Calculated properties

compound & space group & case & method & remark & result & measured \\
\hline
Co1 Pt1 Si4 & R$\bar{3}$m & - & r2SCAN & doubtful: it includes the strain energy of another functional's geometry & formation enthalpy -0.42 eV per atom & - \\
B-Ta$_{2}$O$_{5}$ & C2/c & - & optB88-vdW & - & electron effective mass 1.94 m₀ & - \\
ordered Si$_{0.5}$Ge$_{0.5}$ & Imm2 & - & vdW-DF2 & - & hole effective mass (harmonic mean over directions) 0.144 m₀ & - \\
Mo1 Se2 Te2 W1 & P$\bar{6}$m2 & +0.75% uniaxial strain along [1-100] & rVV10 & without LO-TO splitting & highest optical phonon frequency at Γ 277 cm-1 & - \\
Al4 Ga1 In1 N6 & Cm & -1.6% biaxial strain in the (100) plane & PBEsol & - & electron effective mass 0.26 m₀ & - \\
ordered Cd$_{0.5}$Zn$_{0.5}$O & Cm & -3% biaxial strain in the (001) plane & r2SCAN & doubtful & E$_{strained}$ − E$_{unstrained}$ 10.21 meV per atom & - \\
O2 Sc2 Te1 & I4/mmm & - & RPBE & - & formation enthalpy -2.59 eV per atom & - \\
ordered Zn$_{0.25}$Cd$_{0.75}$O & P$\bar{4}$3m & +1% biaxial strain in the (111) plane & r2SCAN+D3(BJ) & - & computed band gap E$_{g}$ 0.17 eV & unstrained Zn0.25Cd0.75O (alloy, Fm-3m): optical gap = 2.8 eV \\